Calculated properties

According to DFT (LDA), SrCdO2 (space group #166) has a calculated band gap Eg of 1.8 eV.

According to r2SCAN0, ordered In0.5Al0.5As0.5Sb0.5 (space group #25) has a calculated band gap Eg of 1.8 eV.

At the LAK level, ordered Sn0.5Ge0.5Pb2 (space group #156) shows a calculated band gap Eg of 0.0 eV.

In experiments on W0.5Mo0.5Se2 (monolayer, P63/mmc), the optical gap is 1.57 eV (monolayer, 300 K, photoluminescence). At the GW (G₀W₀@PBE) level, ordered W0.5Mo0.5Se2 (space group #187) (biaxial ε∥ = +2.4%, (0001) plane) shows a calculated band gap Eg of 1.1 eV.

In experiments on Ga0.2In0.8N (alloy, P63mc), the band gap is 0.98 eV (film, 10 K, photoluminescence). According to SCAN, In4GaN5 (space group R-3m) has a calculated band gap Eg of 0.3 eV.

According to DFT-PBEsol, MoAg (space group #65) (under uniaxial strain of +1.5% in the [100] direction) has a calculated band gap Eg of 0.0 eV.

According to r2SCAN+D4, ordered InGa0.5Al0.5O3 (space group #146) (+3% (0001) biaxial strain, out-of-plane dimension fixed) has a calculated band gap Eg of 2.4 eV.

At the AM05 level, TaTi2Al6 (space group #21) shows a calculated band gap Eg of 0.0 eV.

According to DFT (LDA), SnOS (space group #115) (at the lattice parameters of ZrOS) has a calculated band gap Eg of 0.4 eV.

According to DFT-HSE06, BiSbSeTe2 (space group #160) has a calculated band gap Eg of 0.3 eV.

At the HSEsol level, BaPbSn2Se6 (space group #123) shows a calculated band gap Eg of 0.0 eV.

At the PBE0@PBE level, CdSnSi2O7 (space group #5) (+1.5% (001) biaxial strain, out-of-plane dimension fixed) shows a calculated band gap Eg of 4.8 eV.

At the DFT-r2SCAN level, Ta2Ru2CN3 (space group C2/m) shows a calculated band gap Eg of 0.0 eV.

At the TPSS level, PtPdSi2 (space group #31) (biaxial ε∥ = +1%, (010) plane) shows a calculated band gap Eg of 0.0 eV.

At the rSCAN level, ordered SrZr0.5Hf0.5O3 (space group #25) (at the lattice parameters of Sr2ZrTiO6) shows a calculated band gap Eg of 4.3 eV.

Measurements on unstrained KTa0.5Nb0.5O3 (alloy) find a band gap of 3.6 eV. According to revPBE, K2TaNbO6 (space group P4/mmm) (+1% biaxial strain in the (001) plane) has a calculated band gap Eg of 1.6 eV.

Experimentally, unstrained SiO2 (hexagonal, P3121) has a band gap of 8.9 eV (direct). At the HSE06@PBE level, silicon(IV) oxide (space group #9) (under uniaxial strain of -3.6% in the [010] direction) shows a calculated band gap Eg of 7.6 eV.

According to DFT (LDA), AgInSn (space group Cm) has a calculated band gap Eg of 0.0 eV.

At the DFT-HSE06 level, a freestanding sheet of germanium(II) selenide (biaxial in-plane strain ε = +1.5%) shows a calculated band gap Eg of 1.7 eV.

According to B3PW91, SnBiSbSe4 (space group #160) (remark: doubtful: the step to a band edge, which was taken from another method's bands, may not hold here) has a calculated band gap Eg of 0.4 eV.

At the DFT-PBE level, Sr4AgCuO8 (space group #12) (biaxial ε∥ = -1.5%, (001) plane) shows a calculated band gap Eg of 0.0 eV.

As measured, unstrained SiC (2H, P63mc) has a band gap of 3.2 eV. According to GW (G₀W₀@PBEsol), wurtzite carborundum (+1.5% (10-10) biaxial strain, out-of-plane dimension fixed) has a calculated band gap Eg of 3.1 eV.

According to GW (G₀W₀@PBE), ordered Zn0.5Hg0.5S0.5Se0.5 (space group #156) (1.5 GPa) has a calculated band gap Eg of 0.9 eV.

In experiments on NaScSe2O6 (Pnma), the optical gap is 5.5 eV (298 K, UV-vis diffuse reflectance). At the DFT (LDA) level, NaScSe2O6 (space group #62) shows a calculated band gap Eg of 3.8 eV.